First-principles data

| Compound | Symmetry | Case | Method | Remark | Result | experiment |
|---|---|---|---|---|---|---|
| tetragonal Mg-Pd compound MgPd4 | I4/m, no. 87 | - | r²SCAN, with independent particles | - | imaginary part of the film's refractive index at 365 nm 2.70; real part of the film's complex refractive index at 365 nm 1.83 | - |
| zinc-blende MgSe | - | - | G₀W₀@r²SCAN, with spin-orbit coupling where it matters, at 300 K | - | G0W0 hole density-of-states effective mass 2.02 mₑ | - |
| rhombohedral InSbTe2 | R3m, no. 160 | - | r²SCAN+rVV10 | - | lowest mode Grüneisen parameter among Γ-point phonons above 50 cm⁻¹ -4.17; Gruneisen parameter of the highest-frequency Gamma-point phonon 0.29; pressure coefficient of the highest-frequency Raman mode 1.76 cm⁻¹ per GPa; dω/dP of the highest-frequency Γ-point mode 1.76 cm⁻¹ per GPa; highest zone-centre vibrational wavenumber excluding the longitudinal-optical (LO) shift 148 cm^-1; bulk modulus B under hydrostatic conditions 25 GPa | - |
| wurtzite CdO | P63mc, no. 186 | - | hybrid DFT (HSE06) | - | net magnetic moment μ 0.0 μ_B/atom | - |
| tetragonal Ag2MnGeS4 | I-4, no. 82 | - | DFT (r2SCAN) | - | maximum longitudinal piezoelectric strain coefficient 8.2 pC/N; e33,max 0.32 C/m²; largest transverse piezoelectric stress coefficient e31,f of a film clamped in plane 0.40 C/m²; dh 0.0 pC/N; max. piezoelectric shear coefficient d_shear 18.6 pC/N | - |
| rhombohedral ordered ZnSe0.75S0.25 | R3m, no. 160 | - | r²SCAN+rVV10 | - | enthalpy of formation -0.9 eV per atom | - |
| monoclinic Cu(BF4)F | C2/c, no. 15 | - | DFT (r2SCAN) | - | mean atomic volume 12 Å³/atom | - |
| rhombohedral Li-Y-In compound Li3YIn4 | R-3m, no. 166 | - | DFT (r2SCAN) | - | enthalpy of formation -0.4 eV per atom | - |
| triclinic SrI4 (strontium iodide) | P-1, no. 2 | - | DFT (r2SCAN) | - | net magnetic moment μ 0.0 μ_B/atom | - |
| TlTiSbO6 | P312 | (0001) surface | r²SCAN+U+rVV10 | - | surface energy γ 1.1 J/m² | - |
| SrZnF4 | C2/c | - | hybrid DFT (HSE06) | - | mean atomic volume 14 Å³/atom | SrZnF4 (I41/a): volume 14.42 Å³/atom (diffraction) |
| Ti5ON4 | Immm | - | DFT (r2SCAN) | - | enthalpy of formation -2.1 eV per atom | - |
| tetragonal TiAlGe (titanium aluminum germanide) | I41/amd, no. 141 | - | anisotropic Eliashberg theory in r²SCAN | - | anisotropic Migdal–Eliashberg critical temperature Tc calculated with r²SCAN 0.0 K | - |
| monoclinic BaSnO2 (barium tin oxide) | P21/c, no. 14 | (010) facet | DFT (r2SCAN) | - | E_vac − E_VBM 3.6 eV | - |
| hexagonal LiNbO2 (lithium niobium oxide) | P63/mmc, no. 194 | - | r²SCANh | without LO-TO splitting | ω_max(Γ) 730 cm^-1 | - |
| cubic Na4Si23 (sodium silicide) | Pm-3n, no. 223 | - | r²SCAN, Reuss's bound at 300 K | - | r2SCAN Reuss-averaged bulk modulus at 300 K 79.7 GPa | - |
| monoclinic Lu2ZrO5 (lutetium zirconium oxide) | C2/m, no. 12 | temperature: 300 | hybrid DFT (HSE06) | - | HSE06 κph(300 K) along the crystallographic c axis from the Peierls–Boltzmann equation 3.09 W/(m·K) | - |
| hexagonal Cu3Nb7O19 (copper niobium oxide) | P63/m, no. 176 | - | hybrid DFT (HSE06) | - | theoretical VBM–CBM gap 1.7 eV | - |
| SbAsS3 | Pnma | - | HSE06+D3 | - | theoretical VBM–CBM gap 1.3 eV | SbAsS3 (amorphous): optical gap 1.87 eV (film, 298 K, indirect allowed Tauc fit, after 532 nm laser illumination, optical transmission) |
| V5S4 | I4/m | - | DFT (r2SCAN) | - | enthalpy of formation -1.1 eV per atom | - |
| Ca2NiTeO6 | P21/c | (100) surface | r²SCAN+U | - | surface energy γ 1.3 J/m² | - |
| stannite Cu2CdSiTe4 | I-42m | - | r²SCAN's harmonic phonons, and in part a learned potential's expansion of a structure that it relaxed and DFT didn't | - | zero-point correction to Eg calculated with r2SCAN phonons -30 meV; zero-point plus thermal band-gap renormalisation at 300 K (r²SCAN phonons) -66 meV; band gap temperature coefficient near 300 K (r2SCAN phonons) -0.172 meV/K | - |
| monoclinic Gd2W4O15 (gadolinium tungsten oxide) | P21/c, no. 14 | - | r²SCAN+U | the magnetic order is undecided | maximum atomic magnetic moment μ_max 6.87 Bohr magnetons; Js 0.00 T; energy change from FM to the most stable non-FM ordering 0.0 meV per magnetic atom | - |
| monoclinic Ti8C2N3 | C2/m, no. 12 | - | linear response in r²SCAN | - | electron-phonon coupling constant 0.36 | - |